DFT results

| crystal | space group | system | experimental value | functional | volume [Å³ per atom] |
|---|---|---|---|---|---|
| orthorhombic MgCo2AsP | No. 42 | I4mm ordering | - | PET-OMat-S (machine-learned potential) | 14.1 |
| rhombohedral IrO3 | No. 167 | - | - | PBEsol | 10.6 |
| triclinic C12H14N4O6Zn | No. 2 | under 0.5 GPa pressure | C12H14N4O6Zn (P-1) at ambient pressure: volume 9.92 Å³/atom (293 K, diffraction) | r2SCAN+D3(BJ) | 9.0 |
| rhombohedral Hf4Co2Cu | No. 166 | ε_[0001] = -2.4%, uniaxial | - | r2SCAN | 17.1 |